{"compound": "orthorhombic HfZrCu2SnSiP2", "space_group": "Pmm2, no. 25", "system": "1/1 SL", "method": "HSE", "electronic DOS in a window of about ±0.4 eV centered on the Fermi energy [states/eV per atom]": 0.132}
{"compound": "MgPd3", "space_group": "Pmmn", "method": "MGGAC", "electronic DOS in a window of about ±0.4 eV centered on the Fermi energy [states/eV per atom]": 0.699}
{"compound": "tetragonal Mn2Fe4SiGe", "space_group": "P4/mmm, no. 123", "system": "1/1 SL", "method": "r²SCAN", "electronic DOS in a window of about ±0.4 eV centered on the Fermi energy [states/eV per atom]": 0.504, "spin polarisation of the electronic states near the Fermi level [%]": -23.71, "max. atomic spin moment ms [μ_B]": 2.769}
{"compound": "Zr2SnPt", "space_group": "Amm2", "system": "3 + 3 superlattice", "method": "GGA-PBEsol", "electronic DOS in a window of about ±0.4 eV centered on the Fermi energy [states/eV per atom]": 0.683}
{"compound": "Lu3AlO", "space_group": "Pm-3m", "method": "vdW-DF-C09", "electronic DOS in a window of about ±0.4 eV centered on the Fermi energy [states/eV per atom]": 0.606}
{"compound": "orthorhombic Cu4SnGeS2Te4", "space_group": "Pmm2, no. 25", "system": "1/1 SL", "method": "GGA-PBEsol", "electronic DOS in a window of about ±0.4 eV centered on the Fermi energy [states/eV per atom]": 0.289}
{"compound": "trigonal HfTiBr3Cl3", "space_group": "P31m, no. 157", "system": "1/1 SL", "method": "r2SCAN+D3(BJ)", "electronic DOS in a window of about ±0.4 eV centered on the Fermi energy [states/eV per atom]": 0.410}
{"compound": "tetragonal TiRh4Zn2Al", "space_group": "P4/mmm, no. 123", "method": "WC", "electronic DOS in a window of about ±0.4 eV centered on the Fermi energy [states/eV per atom]": 0.251}
{"compound": "monoclinic LuScNAs", "space_group": "P2/m, no. 10", "system": "1/1 SL", "method": "OFR2", "electronic DOS in a window of about ±0.4 eV centered on the Fermi energy [states/eV per atom]": 0.205}
{"compound": "trigonal TaV5", "space_group": "P-3m1, no. 164", "method": "SOGGA", "electronic DOS in a window of about ±0.4 eV centered on the Fermi energy [states/eV per atom]": 1.543}
{"compound": "tetragonal TaWCo8Cu2", "space_group": "P-4m2, no. 115", "system": "1/1 SL", "method": "r²SCAN", "remark": "doubtful: a missing or small moment may come from starting with too little spin, or none", "electronic DOS in a window of about ±0.4 eV centered on the Fermi energy [states/eV per atom]": 1.339}
{"compound": "trigonal Mg4NiPdAl2", "space_group": "P-3m1, no. 164", "system": "2/2 SL", "method": "r2SCAN-L", "remark": "doubtful: the k-mesh, or the interpolation on it, may be too coarse", "electronic DOS in a window of about ±0.4 eV centered on the Fermi energy [states/eV per atom]": 0.336}
{"compound": "2H-NbS2", "method": "OFR2", "electronic DOS in a window of about ±0.4 eV centered on the Fermi energy [states/eV per atom]": 0.712}
{"compound": "α-Pt2Si", "method": "rMGGAC", "electronic DOS in a window of about ±0.4 eV centered on the Fermi energy [states/eV per atom]": 0.260}
{"compound": "tetragonal Y4AgAuMg2", "space_group": "P4/mmm, no. 123", "system": "1/1 SL", "method": "r²SCAN", "electronic DOS in a window of about ±0.4 eV centered on the Fermi energy [states/eV per atom]": 0.811}
{"compound": "TiNbPd4Al2", "space_group": "P-3m1", "system": "2 + 2 superlattice", "method": "GGA-PBEsol", "electronic DOS in a window of about ±0.4 eV centered on the Fermi energy [states/eV per atom]": 0.612}
{"compound": "tetragonal SrPd2GaSi", "space_group": "P4/nmm, no. 129", "method": "optB88-vdW", "electronic DOS in a window of about ±0.4 eV centered on the Fermi energy [states/eV per atom]": 0.564}
{"compound": "tetragonal Mn2Co4SiGe", "space_group": "P4/mmm, no. 123", "system": "1/1 SL", "method": "HSE", "electronic DOS in a window of about ±0.4 eV centered on the Fermi energy [states/eV per atom]": 0.299, "spin polarisation of the electronic states near the Fermi level [%]": 14.55, "max. atomic spin moment ms [μ_B]": 3.558}
{"compound": "tetragonal Ti2TaMoGeSi", "space_group": "P4mm, no. 99", "system": "1/1 SL", "method": "GGA-PBEsol", "electronic DOS in a window of about ±0.4 eV centered on the Fermi energy [states/eV per atom]": 0.666}
{"compound": "AgHgAlGaO4", "space_group": "P3m1", "system": "1 + 1 superlattice", "method": "rMGGAC", "electronic DOS in a window of about ±0.4 eV centered on the Fermi energy [states/eV per atom]": 0.273}
{"compound": "D03 Fe3Ge", "experimental value": "Fe3Ge (Pm-3m): ordered moment 2.2 μB (for Fe, by magnetisation measurements)", "method": "GGA-PBEsol", "electronic DOS in a window of about ±0.4 eV centered on the Fermi energy [states/eV per atom]": 0.841, "spin polarisation of the electronic states near the Fermi level [%]": -6.39, "max. atomic spin moment ms [μ_B]": 2.592}
{"compound": "orthorhombic Zr2ZnN", "space_group": "Cmcm, no. 63", "method": "SG4", "electronic DOS in a window of about ±0.4 eV centered on the Fermi energy [states/eV per atom]": 0.460}
{"compound": "tetragonal MgCdY6Al4", "space_group": "P4/mmm, no. 123", "system": "1/1 SL", "method": "r²SCAN", "electronic DOS in a window of about ±0.4 eV centered on the Fermi energy [states/eV per atom]": 0.512}
{"compound": "orthorhombic Zr3GaC", "space_group": "Cmcm, no. 63", "method": "WC", "electronic DOS in a window of about ±0.4 eV centered on the Fermi energy [states/eV per atom]": 0.692}
{"compound": "tetragonal Ag8InSbBi2", "space_group": "P-4m2, no. 115", "system": "2/2 SL", "method": "r2SCAN+D3(BJ)-ATM", "electronic DOS in a window of about ±0.4 eV centered on the Fermi energy [states/eV per atom]": 0.303}
{"compound": "InBi", "space_group": "P4/nmm", "method": "r²SCAN", "remark": "doubtful: it relaxed to a cell whose proportions differ from the given one's by over 8%", "electronic DOS in a window of about ±0.4 eV centered on the Fermi energy [states/eV per atom]": 0.287}
{"compound": "Ni2ZnHgGa2", "space_group": "Pmmm", "system": "1 + 1 superlattice", "method": "r²SCAN", "remark": "doubtful: the average over energy may be far from the value at the Fermi level itself, and can even change the other way", "electronic DOS in a window of about ±0.4 eV centered on the Fermi energy [states/eV per atom]": 0.386}
{"compound": "monoclinic VFe2Pt2", "space_group": "C2/m, no. 12", "method": "GGA-PBEsol", "remark": "doubtful", "electronic DOS in a window of about ±0.4 eV centered on the Fermi energy [states/eV per atom]": 1.052, "spin polarisation of the electronic states near the Fermi level [%]": -29.06, "max. atomic spin moment ms [μ_B]": 2.525}
{"compound": "Cu3AsSe2S2", "space_group": "Cmm2", "system": "1 + 1 superlattice", "method": "r2SCAN+D4", "electronic DOS in a window of about ±0.4 eV centered on the Fermi energy [states/eV per atom]": 0.401}
{"compound": "tetragonal Co4Ni4N", "space_group": "I4/mmm, no. 139", "system": "1/1 SL", "method": "HSE", "electronic DOS in a window of about ±0.4 eV centered on the Fermi energy [states/eV per atom]": 0.359, "spin polarisation of the electronic states near the Fermi level [%]": -37.13, "max. atomic spin moment ms [μ_B]": 1.975}
{"compound": "FePtNi2", "space_group": "I-4m2", "method": "GGA-PBEsol", "electronic DOS in a window of about ±0.4 eV centered on the Fermi energy [states/eV per atom]": 1.070, "spin polarisation of the electronic states near the Fermi level [%]": -34.92, "max. atomic spin moment ms [μ_B]": 2.863}
{"compound": "tetragonal Ti2TaVN2", "space_group": "P4mm, no. 99", "method": "LAK", "electronic DOS in a window of about ±0.4 eV centered on the Fermi energy [states/eV per atom]": 0.488}